Simulation summary

crystal; symmetry; system; method; remark; calculated E_gap [eV]; measured
silver lead iodide (AgPbI3); No. 36; -; HSE12s; -; 3.1; -
V2Pd2C; R-3m; -; HSE06 hybrid DFT; -; 0.0; -
cobalt antimonate(11-20) surface; No. 162; film thickness 10.4 Å; DFT (PBEsol); not the ground state; 0.0; bulk CoSb2O6 (P42/mnm): optical gap 1.82 eV (powder, UV-visible spectroscopy)
Sc2AsSe(11-20) surface; No. 166; film thickness 9.5 Å; HSE06 hybrid DFT; -; 0.0; -